First-principles data

triclinic BiSbSe4 in No. 2 / r2SCAN+rVV10 / volume: 27.6 Å³/atom
orthorhombic WMo2N6 in No. 63 / r2SCAN+rVV10 / total magnetic moment per atom: 0.00 μ_B/atom
2H β-CuSCN / r2SCAN meta-GGA / total magnetic moment per atom: 0.00 μ_B/atom
monoclinic Sr2ScO3Cl in No. 12, (100) slab / r2SCAN+rVV10 / VBM depth below vacuum: 5.51 eV
tetragonal Y2Co2Se5 in No. 115 / r2SCAN+rVV10 / volume: 23.2 Å³/atom
monoclinic Sr2IrO5 in No. 14 / r2SCAN meta-GGA / maximum on-site magnetic moment: 1.04 μ_B / magnetization: 0.00 T / energy of the lowest non-ferromagnetic order relative to the ferromagnetic state: -32 meV per magnetic atom
α-Bi2Mo3O12 / r2SCAN+rVV10 / total magnetic moment per atom: 0.00 μ_B/atom
rhombohedral LaMg3N3 in No. 166 / r2SCAN meta-GGA / volume: 14.3 Å³/atom
monoclinic NiAgZnBi2 in No. 8 / r2SCAN+rVV10 / ΔHf: -0.02 eV per atom
alpha-V4As3 in Cmcm / r2SCAN meta-GGA / total magnetic moment per atom: 0.00 μ_B/atom
NiZr2O5 in P21/c / r2SCAN+U / volume: 11.1 Å³/atom
c-Si / HSE06 hybrid DFT / volume: 20.1 Å³/atom; vs observed: volume = 20.02 Å³/atom (298 K, diffraction)
orthorhombic ZnAl2GeSe6 in No. 18 / r2SCAN+rVV10 / volume: 24.5 Å³/atom
orthorhombic NbW3O8 in No. 69 / r2SCAN+U / ΔHf: -2.20 eV per atom
Mn2Cu in I4/mmm / r2SCAN meta-GGA / ΔHf: -0.12 eV per atom
orthorhombic U2Co2Al in No. 71, element: H / r2SCAN meta-GGA / average binding energy Eb of H inserted into the lattice voids: 0.48 eV / volumetric strain ΔV/V0 due to filling with H: 14.2 % / number of H atoms inserted per formula unit: 4 / energy above the convex hull of competing phases when fully loaded with hydrogen: 123 meV/atom / volume expansion per absorbed hydrogen atom: 3.0 Å3